Computed values

| crystal | space group | experiment | functional | remark | result |
|---|---|---|---|---|---|
| rhombohedral HgCa₄Se₅ | R3m, No. 160 | - | HSE | - | calculated minimum direct band gap 1.33 eV; calculated E_g (with SOC) 1.21 eV |
| cubic AlGa₃P₄ | P-43m, No. 215 | - | HSE | - | calculated minimum direct band gap 2.33 eV; mass density 3.66 g/cm³; energy relative to competing phases 4 meV/atom |
| monoclinic C₅H₉ON | P2₁/c, No. 14 | - | HSE | - | calculated minimum direct band gap 6.13 eV |
| orthorhombic Nd₃SbO₇ | Cmcm, No. 63 | - | HSE | 4f levels left out | calculated minimum direct band gap 4.90 eV |
| tetragonal Sr₃Ge₂O₇ | I4/mmm, No. 139 | - | HSE | - | calculated minimum direct band gap 4.04 eV |
| CdZnGe2P4 | I-4 | - | HSE | - | calculated minimum direct band gap 1.91 eV |
| monoclinic Sn₃In₂S₇ | P2₁/m, No. 11 | - | HSE | - | calculated minimum direct band gap 1.02 eV; calculated E_g (with SOC) 1.02 eV |
| Na2Pb(C2O4)2 | C2/c | - | HSE | - | calculated minimum direct band gap 4.70 eV; calculated E_g (with SOC) 4.50 eV |
| Sc2V3O8 | C2/m | - | HSE | - | calculated minimum direct band gap 2.15 eV; mass density 4.37 g/cm³; energy relative to competing phases 6 meV/atom |
| brannerite-type ZnV2O6 | C2/m | smallest direct gap = 2.6 eV (powder, diffuse reflectance) | HSE | - | calculated minimum direct band gap 3.85 eV |
| monoclinic Zn₂CdS₃ | Cc, No. 9 | - | HSE | - | calculated minimum direct band gap 2.83 eV |
| CsAsBr4 | P21/c | - | HSE | - | calculated minimum direct band gap 3.59 eV; calculated E_g (with SOC) 3.50 eV |
| monoclinic ZnPSeS₂ | C2/m, No. 12 | - | HSE | - | calculated minimum direct band gap 3.15 eV; calculated E_g (with SOC) 2.75 eV |
| hexagonal Bi₂Si₃O₉ | P6₃/m, No. 176 | - | HSE | - | calculated minimum direct band gap 5.03 eV |
| tetragonal Sn₂HgMgP₄ | I-4, No. 82 | - | HSE | - | calculated minimum direct band gap 1.36 eV |
| orthorhombic Al₂MgGeN₄ | Pmn2₁, No. 31 | - | HSE | - | calculated minimum direct band gap 4.88 eV; calculated E_g (with SOC) 4.88 eV |
| tetragonal AgGdTe₂ | P-42₁m, No. 113 | - | HSE | - | calculated minimum direct band gap 1.50 eV |
| K2WO4 | I4/mmm | - | HSE | - | calculated minimum direct band gap 2.10 eV |
| monoclinic Sn₂Cd₂SbP₃ | C2, No. 5 | - | HSE | - | calculated minimum direct band gap 0.80 eV; calculated E_g (with SOC) 0.74 eV |
| monoclinic ScSe₂ | C2/m, No. 12 | - | HSE | - | calculated minimum direct band gap 2.04 eV |
| β-Ga2Se3 | Cc | band gap = 1.98 eV (β, 300 K, electrical), band gap = 1.98 eV (β, 300 K, indirect, optical absorption) | r²SCANh | - | calculated minimum direct band gap 2.20 eV; calculated E_g (with SOC) 2.15 eV; mass density 4.98 g/cm³; energy relative to competing phases -22 meV/atom |
| tetragonal Mg₄TeSe₂S | P-4m2, No. 115 | - | HSE | - | calculated minimum direct band gap 3.01 eV |
| orthorhombic calcium zirconium trioxide | Pnma, No. 62 | density = 4.621 g/cm³ (perovskite type, X-ray cell volume) | r²SCANh | - | calculated minimum direct band gap 5.47 eV; mass density 4.64 g/cm³ |
| monoclinic bismuth tungsten oxide | C2/m, No. 12 | - | r²SCAN | - | calculated minimum direct band gap 2.62 eV |
| monoclinic Zn₂Cd₂TeSe₃ | C2, No. 5 | - | HSE06+D3 | - | calculated minimum direct band gap 1.85 eV; calculated E_g (with SOC) 1.68 eV; mass density 5.73 g/cm³; energy relative to competing phases 23 meV/atom |
| triclinic SnZnF₄ | P-1, No. 2 | - | HSE | - | calculated minimum direct band gap 4.11 eV |
| tetragonal yttrium oxytelluride | I4/mmm, No. 139 | - | HSE | - | calculated minimum direct band gap 3.03 eV; calculated E_g (with SOC) 1.63 eV |
| monoclinic Ag₂TlNa₃O₆ | C2/m, No. 12 | - | HSE | - | calculated minimum direct band gap 2.29 eV |
| Ag2ZnSnSe3S | Cm | - | r²SCAN+rVV10 | - | calculated minimum direct band gap 0.20 eV; calculated E_g (with SOC) 0.17 eV |
| monoclinic calcium pyrotantalate | P2₁, No. 4 | - | HSE | - | calculated minimum direct band gap 4.89 eV; calculated E_g (with SOC) 4.83 eV |
| Ba2BiTaO6 | R-3 | Ba2BiTaO6 (R-3): band gap = 3.2 eV (film, 40 nm, optical absorption) | HSE | - | calculated minimum direct band gap 3.61 eV |
| orthorhombic barium lead oxide | - | - | HSE | - | calculated minimum direct band gap 0.50 eV |